First-principles data

ScB<sub>5</sub>N<sub>6</sub> [P-62m, hexagonal], constrained to the AlB<sub>5</sub>N<sub>6</sub> lattice by PBE+D3(BJ) => calculated band gap 2.2 eV
strontium hafnium telluride (SrHfTe<sub>6</sub>), nanosheet, ε<sub>biax</sub> = +4% in plane by DFT-PBEsol => average nearest-neighbor distance 3.092 Å, thickness d from the bottommost to the topmost atom 8.886 Å, shortest bond length from Te to its first coordination sphere 2.893 Å
NiAuIn2 [P2/m] by PET-OMat-S (machine-learned potential) => Voigt–Reuss–Hill shear modulus 28.94 GPa, Young's modulus E in the Hill approximation 78.18 GPa, polycrystalline Poisson's ratio ν (Hill average) 0.350, longitudinal sound speed in the polycrystalline material 3.561 km/s, polycrystalline transverse sound velocity 1.708 km/s, Debye characteristic temperature from elastic data 209.6 K
LaYO3 [P3m1] by DFT-PBE => mean atomic volume 15 Å³/atom
In5AlN6 [P31m] by DFT (LDA) => calculated min. direct gap 0.305 eV
cubic perovskite BZO, (001) plane strained biaxially by +1.5% by GW (G0W0 from PBEsol) => calculated min. direct gap 4.806 eV [experiment: unstrained BaZrO3 (cubic perovskite, Pm-3m): smallest direct gap 4.86 eV (UV-visible transmittance)]
Pb2ZrTiO6 [I4mm], +2% uniaxial strain along [100] by BLYP => calculated min. direct gap 2.597 eV
indium aluminum antimonide (InAlSb<sub>2</sub>) [P3m1, trigonal] by PW91 => calculated band gap 0.5 eV